DFT results

SnGe5Se5Te [P3m1] | OFR2 (remark: doubtful: it includes the strain energy of another functional's geometry) | formation energy from the elements -0.19 eV atom⁻¹
GaS [Pnnm], +2% uniaxial strain parallel to [100] | r2SCAN+D4 | static ε_r 10.1 [measured: unstrained GaS (P63/mmc): static permittivity 8.63 (average over crystal directions)]
Co2N [Pnnm], +3.6% [001]/[100] shear strain | PET-OMAD-S (machine-learned potential) | ΔE vs. the undeformed cell 3.434 meV per atom | shearing stress 3.534 GPa
PbWO3 [Pm-3m] | DFT (LDA) (remark: without LO-TO splitting) | highest phonon wavenumber at q = 0 (without LO–TO splitting) 621 cm-1